Computed values

With optB86b-vdW, we obtain for Bi(W) in orthorhombic WP2 (sublattice concentration 1/12) a density of electronic states g(E) within roughly 0.4 eV on either side of the Fermi level of 0.254 states/eV per atom.
With r2SCAN+D3(BJ), we obtain for Ti2SnS4Te2 (Cm, monoclinic) a formation enthalpy of -0.96 eV/atom.
Calculations on Co(Ir) in MgNbIrNi (F-43m, cubic) (sublattice concentration 1/8) with GGA-PBEsol yield a density of electronic states g(E) within roughly 0.4 eV on either side of the Fermi level of 0.868 states/eV per atom.
With GGA-PBEsol, we obtain for the (110) surface of TaNb2W3 (P4/mmm) (9.1 Å film) a calculated E_g of 0.00 eV.
With HSE, we obtain for SrS3 (P-421m) a formation enthalpy of -1.09 eV/atom.
With GGA-PBEsol, we obtain for HgSe(1 0 0) (Pmn21, orthorhombic) (3.9 Å thick) an electron affinity (EA) of 4.05 eV.
Calculations on Fr6H2BrF3 (Cm, monoclinic) with r²SCAN (remark: doubtful: the cell and its end members may not have kept one structure) yield an E_mix (ref. Fr3HF2 and Fr3HBr2, both P-3m1) of 29.87 meV atom⁻¹.
With GGA-PBEsol, we obtain for V(Al)^0 (4-fold site) in Y2AgZn4Al3 (P-4m2, tetragonal) (supercell of 30 atoms) a density of electronic states g(E) within roughly 0.4 eV on either side of the Fermi level of 0.462 states/eV per atom.
With HSE, we obtain for Al(Ni)^0 in D019 Ni3Al (supercell of 24 atoms) a density of electronic states g(E) within roughly 0.4 eV on either side of the Fermi level of 0.277 states/eV per atom, an electron spin polarization in an energy window around E_F of -4.50 % and a maximum local spin moment of 0.718 μB.
Calculations on Ti2Ge(0 0 1) (I4/mmm, tetragonal) (14.3 Å thick) with HISS yield a calculated E_g of 0.00 eV.
With HSE, we obtain for ordered Mg0.5Zn0.5Te (Pm, monoclinic) a cell volume per atom of 31.3 A^3/atom.
With r²SCAN, we obtain for AuO (C2/c) a density of electronic states g(E) within roughly 0.4 eV on either side of the Fermi level of 0.206 states/eV per atom.
With HSE, we obtain for Cs(Ba) (6-fold site) in monoclinic Ba2TiO4 (sublattice concentration 1/8) a lattice constant a of 6.169 angstrom, a cell length b of 7.777 angstrom, a length of lattice vector c of 12.03 angstrom, a ⟨d_NN⟩ (dopant site, 6-fold coordination) of 3.055 angstrom and a relative variation of the volume per atom of 2.153 %.
With r²SCAN, we obtain for the (110) surface of Ti5Pd (P4/mmm) (4.1 Å film) a density of electronic states g(E) within roughly 0.2 eV on either side of the Fermi level of 1.121 states/eV per atom.
Calculations on ordered Sn0.5Si0.5O2 (I41md, tetragonal) with HSE06@PBE yield a calculated E_g of 4.29 eV.
Calculations on a neutral Al vacancy in CsAlCl4 (Pnma) (24-atom cell) with GGA-PBEsol yield a net magnetic moment of the simulation cell (spin only) of 1 μB and a maximum local spin moment of 0.433 μB.
Calculations on RbKCdO2(1 1 0) (I4mm, tetragonal) (8.5 Å thick) with HSE yield an IP of 4.83 eV.
Calculations on Pd(Nb)^0 (next to 9 Nb and 5 Pd) in Nb5Pd2 (I4/mmm, tetragonal) (35-site supercell, μ_Nb at the Nb-rich limit) with GGA-PBEsol yield a formation enthalpy of 0.94 eV.
Calculations on SrCuRhSb2(1 0 0) (P4/nmm, tetragonal) (6.8 Å thick) with PBEsol+DMFT yield a maximum long-time d-shell magnetic moment in the paramagnetic phase of 0.085 μB, a max. d-shell μ_inst of 1.153 μB and a quasi-particle mass in units of the bare band mass of 1.051.
Calculations on RbSnCl2I(1 1 0) (P-1, triclinic) (18.4 Å thick) with HSE yield a calculated smallest valence-to-conduction band gap at the same k-point of 3.448 eV.
With r²SCAN, we obtain for ordered GeS0.5Te0.5(1 0 0) (P21/m, monoclinic) (11.5 Å thick) (remark: doubtful: the cells may differ in a second way, such as a distortion that only some of them made, so their differences needn't come from the stated change) a calculated smallest valence-to-conduction band gap at the same k-point of 1.225 eV.
With r2SCAN+SOC, we obtain for RbHgBiBr6 (P312) (remark: doubtful: it includes the strain energy of another functional's geometry) a formation enthalpy of -1.08 eV/atom.
With r²SCAN, we obtain for V(Sc)^0 in ScAs (P63/mmc, hexagonal) (32-site supercell, μ_Sc at the Sc-rich limit) a formation enthalpy of 5.77 eV.
With LDA, we obtain for RbKSe5(0 1 0) (Cm, monoclinic) (16.8 Å thick) (remark: doubtful: it includes the strain energy of another functional's geometry) a γ_surf of 0.38 J m⁻².
Calculations on Ni(Ge)^0 in YNiGe (Pnma, orthorhombic) (supercell size: 24 atoms, reference: pure elements) with PET-OMat-S (machine-learned potential) yield a formation enthalpy of 1.60 eV.
With v2-sregTM, we obtain for NiAs-type NiPo(10-10) (3.6 Å thick) a density of electronic states g(E) within roughly 0.2 eV on either side of the Fermi level of 0.834 states/eV per atom.
Calculations on LiIrGa2 (Fm-3m) with vdW-DF-C09 yield a density of electronic states g(E) within roughly 0.4 eV on either side of the Fermi level of 0.405 states/eV per atom.
When LaVO4 (monoclinic monazite, P21/c) is measured, the band gap is 3.4 eV (powder, 300 K, diffuse reflectance). Calculations on LaVO4 (I41/a, tetragonal) with r2SCAN+SOC yield a calculated E_g of 3.61 eV.
Calculations on Sc2HfZn6 (P6/mmm, hexagonal) with r²SCAN yield a density of electronic states g(E) within roughly 0.4 eV on either side of the Fermi level of 0.614 states/eV per atom.
With GGA-PBEsol, we obtain for V(O)^0 (3-fold site) in LaBi2AlO6 (R3, rhombohedral) (supercell size: 30 atoms, reference: pure elements) a formation enthalpy of 3.74 eV.
Calculations on Ti3Nb2C4 (C2/m, monoclinic) with HISS yield a density of electronic states g(E) within roughly 0.2 eV on either side of the Fermi level of 0.256 states/eV per atom.
Calculations on Mg5ZnGa6(0 0 1) (Immm, orthorhombic) (19.0 Å thick) with r²SCAN yield a γ_surf of 0.71 J m⁻².